β-Ca2SiO4 in P21/c was studied in r2SCAN, where its binding energy of a hydrogen-like donor equals 80.15 meV, its orbital radius of a hydrogen-like donor equals 7.7 Å and its static permittivity that screens a point charge equals 12.0. Ni2Y3C4I in Amm2, orthorhombic was studied in r2SCAN, where its volume equals 16 Å³/atom. Within r²SCAN+rVV10, a (20-1)-oriented surface of stannic selenide in C2/m, monoclinic is found to have a surface energy of 0.2 J/m2. Zn6O5F2 in I-4m2, tetragonal was studied in r2SCAN, where its volume equals 12 Å³/atom. Within r2SCAN, ZnSiTeO6 in P312, trigonal is found to have a bulk modulus of 165 GPa. Y2MnRh5B2 in P4/mbm was studied in r2SCAN, where its shear modulus equals 78 GPa and its Young's modulus equals 204 GPa. ScP5O14 in Pnma, orthorhombic was studied in r2SCAN, where its net moment equals 0.0 μB/atom. Within PBEsol, a (101)-oriented surface of La3BN3 in P4/mmm, tetragonal is found to have a surface energy of 1.2 J/m2. Within r2SCAN, Co2ScO5B in Pbam, orthorhombic is found to have a volume of 10 Å³/atom. Zr4TlTe5 in P3m1, trigonal was studied in r²SCAN+rVV10, where its net moment equals 0.0 μB/atom. A (310)-oriented surface of Mo4LaNa3O12 in Im-3, cubic was studied in r2SCAN, where its surface energy equals 1.3 J/m2. A (10-12)-oriented surface of PtYSbO6 in P-31c, trigonal was studied in r2SCAN (remark: on (10−12), with the saddle 1.49 eV below the gas), where its barrier to splitting gaseous H2O in the try's functional equals 0.00 eV. Within r²SCANh, Ca15ScBO48Se15 in P1, triclinic is found to have a volume of 14 Å³/atom. Within r²SCAN+rVV10, Bi6NiY5La2SrS2 in P63mc, hexagonal is found to have a net moment of 0.0 μB/atom. A (01-13)-oriented surface of discandium carbide in P-3m1, trigonal was studied in r2SCAN, where its surface energy equals 1.2 J/m2. Within HSE06, CuGa5O8 in F-43m is found to have a calculated least direct gap of 0.39 eV and a calculated band gap with spin-orbit coupling of 0.28 eV. Ta2MnF12 in R-3, rhombohedral was studied in optB86b-vdW, where its volume equals 14 Å³/atom. Within HSE06, AgNaRbSbSe4 in I-4, tetragonal is found to have a calculated least direct gap of 1.97 eV. Ti8Ga8O27S in P1, triclinic (gap: HSE06, wavelength: 589, thickness: 500) was studied in r2SCAN, where its calculated Kane energy of the transition across the least direct gap equals 0.08 eV. Within r²SCAN+rVV10, a (100)-oriented surface of W6TaFeSe16 in Amm2, orthorhombic is found to have a surface energy of 0.2 J/m2. The (001) surface of CdGeAs2N4 in P21 was studied in r²SCAN+rVV10, where its surface energy equals 0.1 J/m2. HfCdN2 in R-3m, rhombohedral was studied in r²SCAN+rVV10, where its shear modulus equals 79 GPa and its Young's modulus equals 208 GPa. A (111)-oriented surface of ZnAg2O2 in P41212, tetragonal was studied in r2SCAN, where its surface energy equals 0.9 J/m2. Ra4Sb3 in I-43d, cubic was studied in PBEsol, where its net moment equals 0.0 μB/atom. As measured, BaSiF6 (R-3m) has a volume of 13.08 Å³/atom (diffraction). barium fluosilicate in R-3m, rhombohedral was studied in r2SCAN, where its volume equals 13 Å³/atom. A (-121)-oriented surface of GdPb14NaTe24 in P1, triclinic was studied in r2SCAN (remark: perhaps lowered by a distortion), where its surface energy equals 0.2 J/m2. Within HSE06, SrO2·8H2O in P2/c, monoclinic is found to have a calculated least direct gap of 5.63 eV and a calculated band gap with spin-orbit coupling of 5.60 eV. SnHg2SiP4 in I-4, tetragonal was studied in DD-RSH-CAM with spin-orbit coupling, where its calculated excess of the least direct gap over the band gap by DD-RSH-CAM equals 0.00 eV. Within r2SCAN, potassium hexafluoromolybdate(III) in Ia-3, cubic is found to have a volume of 19 Å³/atom. A (10-14)-oriented surface of ScNaS2 in R-3m, rhombohedral was studied in r2SCAN, where its ionization energy equals 5.5 eV. gadolinium orthoborate in Pnma, orthorhombic was studied in r2SCAN (remark: without LO-TO splitting), where its top optical phonon equals 1422 cm-1. Ru2GeSi in Pmma, orthorhombic was studied in r2SCAN, where its density equals 9.67 g/cm³, its energy above competing phases equals 45 meV/atom, its cohesive energy equals 5.71 eV/atom and its states at Fermi level equals 0.15 per eV per atom.